At the r²SCAN+rVV10 level, PbSrSbBr [R3m] shows a volume of 36 Å³ per atom.

At the r²SCAN level, Cr3Ni [Pm-3n] shows a ΔEf of 0.3 eV/atom.

According to PBEsol, PdNi6Co3Sn2 [P-3m1] has a magnetic moment per atom of 0.5 μB/atom.

At the PBEsol level, CsLaSTe [R3m] (-3.6% biaxial strain in the (0001) plane) shows a volume of 34 Å³ per atom.

According to PBEsol, Fe7Co [R-3m] has a volume of 11 Å³ per atom.

At the PBEsol level, pseudocubic cadmium indium selenide (on the lattice of MgIn2Se4) shows an avg. NN distance rNN of 2.608 angstrom and an avg. NN distance at the Cd site (4 neighbors) of 2.631 angstrom.

At the r²SCAN level, ordered CaS0.5Se0.5 [I-42d] shows a volume of 33 Å³ per atom.

According to r²SCAN, SbAlO3 [R3m] has a strong-absorption onset (α = 10 μm⁻¹) of 3.877 eV, a power reflection coefficient at 589 nm of 15.14 %, an index of refraction at 589 nm of 2.274, an extinction coefficient at 589 nm of 0.000, an index of refraction at 193 nm of 2.153 and an extinction coefficient at 193 nm of 1.362.

According to HSE06, CsRbLa2O4 [P-6m2] (-1% uniaxial strain along [1-100]) has a volume of 20 Å³ per atom.

At the r²SCAN level, ordered Hf0.25Zr0.75Se2 [P-4m2] shows a ΔEf of -1.3 eV/atom.

According to r²SCAN, ordered HfTe0.25Se0.75 [C2] has an a-axis length of 5.102 angstrom, a lattice constant b of 12.50 angstrom, a c of 5.101 angstrom, a density of 11.01 g/cm³, an avg. NN distance rNN of 2.725 angstrom and an angle β between the conventional lattice vectors a and c of 90.25 degrees.

According to r²SCAN, LiHgPS4 [I-4] has an average electron effective mass of 0.52 m0.

At the r²SCAN level, Tl2O6BrCl [R3m] shows a bulk modulus K of 23 GPa.

According to PBEsol, Ta3TiCr2Pt2 [I4mm] (remark: without LO-TO splitting) has a top zone-centre optical mode of 282 cm⁻¹.

In experiments on C22H17N (C2) at ambient pressure, the volume is 9.67 Å³/atom (133 K, diffraction). According to HSE06+D3, C22H17N [C2] (at 3 GPa) has a volume of 8 Å³ per atom.

According to HSE06@PBE, Ba2TlPCl2 [P-6m2] (+4.5% biaxial strain in the (0001) plane, other dimensions held) has a calculated Eg of 1.1 eV.